When unstrained CuO (C2/c) is measured, the volume is 10.11 Å³/atom (diffraction). Calculations on CuO in P42/mmc (+0.75% biaxial strain in the (110) plane) with r2SCAN meta-GGA yield a volume of 10.8 Å³/atom.
Calculations on Gd2S3-type O$_{3}$Y$_{2}$ (-0.8% isotropic strain within the (001) plane) with r2SCAN meta-GGA (remark: doubtful) yield a hole eff. mass (directional harmonic avg.) of 1.398 mₑ.
Calculations on As$_{3}$HfLaSn in P2$_{1}$/m with DFT (PBEsol) yield an enthalpy of formation of -0.82 eV per atom.
Calculations on CuMnO$_{2}$ in P-1 with HSE06 hybrid DFT yield a maximum distance from Mn to its first-shell neighbors of 1.926 Å.
Experimentally, unstrained In2O3 (Ia-3) has an electron mass of 0.3 m_e (density-of-states). With r2SCAN meta-GGA, we obtain for In$_{2}$O$_{3}$ in Pbcn (+1.2% shear deformation between [001] and [010]) an average electron effective mass of 0.17 mₑ.
With r2SCAN meta-GGA, we obtain for BaBiO$_{6}$Rh in P312 a computed bandgap of 0.00 eV.
With DFT (PBEsol), we obtain for AlAs$_{2}$Ga$_{2}$P in P3m1 (under 3 GPa) a computed smallest direct gap of 1.176 eV.
With vdW-DF2, we obtain for CrO$_{8}$RbSe$_{2}$ in P-3 (at the lattice parameters of RbCrS$_{2}$O$_{8}$) a net magnetization of 0.25 μB per atom.
Calculations on InAu2Sb in P4/mmm (+1% uniaxial strain along [100], other dimensions held) with r2SCAN meta-GGA yield a nearest-neighbor distance averaged over all atoms of 2.850 Å, a shortest bond length from Au to its first coordination sphere of 2.850 Å and a maximum distance from Au to its first-shell neighbors of 2.862 Å.
With Stillinger-Weber (force field), we obtain for Hg$_{2}$STe$_{4}$Zn$_{3}$ in R3m a volume of 28.2 Å³/atom.
With PET-OMat-S (machine-learned potential), we obtain for CuPdV$_{3}$ in I4mm (+1.5% isotropic strain within the (001) plane) a strain energy per atom of 4.077 meV atom⁻¹ and an average in-plane normal stress (+ tensile, − compressive) of 3.209 GPa.
Calculations on CdLi$_{2}$Te$_{2}$ in P2$_{1}$/m with DFT (PBEsol) (remark: doubtful) yield a hole eff. mass (directional harmonic avg.) of 0.352 mₑ.
With PET-OMat-S (machine-learned potential), we obtain for AgAuBaSeSiTe$_{3}$ in P1 a volume of 32.3 Å³/atom.
With BEEF-vdW, we obtain for FeNi$_{2}$V in P4/mmm (-0.5% isotropic strain within the (001) plane) (remark: doubtful) a net magnetization of 0.21 μB per atom.
With MS-B86bl, we obtain for orthorhombic tridymite (SiO2) in C2221 (+2% uniaxial strain along [100]) a strain energy per atom of 0.787 meV atom⁻¹ and a uniaxial stress (+ tensile, − compressive) of 1.206 GPa.
Calculations on Mo$_{7}$Ru in Im-3m (at the lattice parameters of V$_{7}$Ru) with MACE-MPA-0 (machine-learned potential) yield an incompressibility of 502 GPa.
Calculations on CeFN in R-3m with SevenNet-0 (machine-learned potential) yield an enthalpy of formation of -2.61 eV per atom.
Calculations on CuGe$_{2}$NiY in I-4m2 with HSE06 hybrid DFT (remark: doubtful: it includes the strain energy of another functional's geometry) yield an enthalpy of formation of -0.66 eV per atom.
With HSE06 hybrid DFT, we obtain for BaGeMg$_{4}$Si$_{2}$ in P4/mmm a computed bandgap of 0.00 eV.
With optB88-vdW, we obtain for C$_{28}$H$_{24}$N$_{2}$O$_{4}$S$_{4}$ in P-1 (under 1 GPa) an average electron effective mass of 1.91 mₑ.
Calculations on HfN$_{5}$Ti$_{2}$W$_{2}$ in R3m with SevenNet-l3i5 (machine-learned potential) (remark: doubtful: it relaxed to a cell whose proportions differ from the given one's by over 8%) yield a modulus of rigidity (Hill average) of 26.63 GPa, a VRH Young's modulus of 77.32 GPa, a C11 of 285.3 GPa, a C12 of 241.2 GPa, a C13 of 252.1 GPa and a C33 of 391.9 GPa.
With DFT (PBEsol), we obtain for La6O6SeS2 in P-31m a volume of 19.5 Å³/atom.
With HSE12, we obtain for MoS$_{8}$Ti$_{2}$Zr in P2/m (uniaxial strain ∥ [100]: -1.5%) a computed bandgap of 0.00 eV.
Calculations on CrNiGe in P63/mmc with DFT (PBEsol) (remark: not the ground state) yield an average DOS within approximately ±0.2 eV of the Fermi level of 0.764 states/eV per atom, a spin polarization near E$_{F}$ of -1.75 %, a maximum local spin moment of 1.709 Bohr magnetons, a magnetocrystalline anisotropy energy (positive for an easy axis) of 0.008 meV atom⁻¹, a magnetocrystalline anisotropy energy per unit volume (positive values favor an easy axis) of 0.104 MJ/m³ and an orbital magnetic moment μ$_{L}$ of the most magnetic species of -0.009 Bohr magnetons.
With LDA+U, we obtain for Li2PbF6 in P-31m an average electron effective mass of 0.81 mₑ.
Calculations on CuW in Pmma with HSE06 hybrid DFT yield an average DOS within approximately ±0.2 eV of the Fermi level of 0.455 states/eV per atom and a mean magnitude of the group velocity on the Fermi surface of 5.641 10⁵ m/s.
Calculations on Ca$_{2}$Cu$_{2}$O$_{2}$S$_{2}$Zn in I4/mmm with r2SCAN meta-GGA yield a hole eff. mass (directional harmonic avg.) of 0.707 mₑ.
Calculations on Cd$_{2}$Cl$_{6}$Mg in C2/m with r²SCAN+rVV10 yield an average distance from the Cd site to its 6 nearest neighbors of 2.629 Å.
Calculations on BiCa$_{2}$O$_{6}$Ru in C2/m with MS-B86bl yield a computed bandgap of 0.00 eV.
With r2SCAN meta-GGA, we obtain for TaZn$_{3}$ in I4/mmm a volume of 14.9 Å³/atom.
With r2SCAN meta-GGA, we obtain for Al$_{8}$Cu$_{3}$Ru in C222 (+1.2% isotropic strain within the (010) plane) a maximum distance from Cu to its first-shell neighbors of 2.627 Å and an ε$_{zz}$ (z normal to the (010) plane) of -1.256 %.
With DSH, we obtain for CaHf$_{3}$O$_{9}$Pb$_{2}$ in Cmmm (under 4.5 GPa) (remark: doubtful: the k-points may have missed a band edge, or a crossing of bands) a computed bandgap of 4.97 eV.